rev-vdW-DF2 gives Ca4PbI4 (C2/m) a calculated smallest direct band-gap energy E_g,dir of 0.28 eV.

r2SCAN meta-GGA gives tetragonal CeFeGe₃ (I4mm) a net spin moment of 0.02 Bohr magnetons per atom.

r2SCAN meta-GGA gives Ni2Pd2Bi3Sb (Pmm2) a volume per atom of 20.5 A^3/atom.

r2SCAN+rVV10 gives KZnSb (P-6m2) a volume per atom of 30.8 A^3/atom. Measurements on KZnSb (P63/mmc) find a volume of 31.24 Å³/atom (diffraction).

r2SCAN gives as-grown Si:B (B concentration 10^18 cm⁻³, growth at 650 °C) a log₁₀(p/cm⁻³) of 17.95, a log₁₀ of the solute saturation concentration in cm⁻³ of 18.92 and a thermodynamic supersaturation of -0.218 eV.

r2SCAN meta-GGA gives a tetragonal HfCd(001) slab (P4/nmm) a surface energy σ of 1.04 J/m².

r2SCAN meta-GGA gives hexagonal LaCoNi₃Zn (P6̄m2) a net spin moment of 0.34 Bohr magnetons per atom.

DFT (PBE) predicts that a cubic Ni₂ZrSb(111) slab (Fm3̄m) (no spin) has a surface energy σ of 0.99 J/m².

r2SCAN meta-GGA predicts that a tetragonal BaSm₂PtO₅(201) slab (P4/mbm) has a surface energy σ of 1.45 J/m².

r2SCAN+U, at the ground state's structure gives orthorhombic RbBF₄ (Pnma) a Eu²⁺ 5d level depth below the CBM (est.) of 1.44 eV.

HSE06 hybrid DFT gives orthorhombic Ag₂ZnI₄ (Fddd) a calculated band-gap energy of 2.66 eV.

r2SCAN+rVV10 gives an orthorhombic CsBeBN₂(001) slab (Fmmm) a surface energy σ of 0.47 J/m².

DFT (PBE) gives orthorhombic CsAu₂Ge₂ (Cmcm) a net spin moment of 0.00 Bohr magnetons per atom.

r2SCAN meta-GGA gives trigonal TlSc₂AsS₂ (P3̄m1) a formation enthalpy of -1.59 eV/atom.

HSE06 hybrid DFT predicts that tetragonal Pr₂Ti₂O₅S₂ (I4/mmm) (remark: 4f moments left out) has a net spin moment of 0.00 Bohr magnetons per atom.

r2SCAN meta-GGA gives tetragonal Ni₉Sn₂Bi₂ (I4mm) (remark: the magnetic order is undecided) a largest atomic magnetic moment of 0.14 Bohr magnetons, a saturation magnetization of 0.01 T, a magnitude of the spin polarization at the Fermi level of 5 % and an energy advantage of parallel spin alignment over the best alternative arrangement of 0.4 meV per magnetic atom.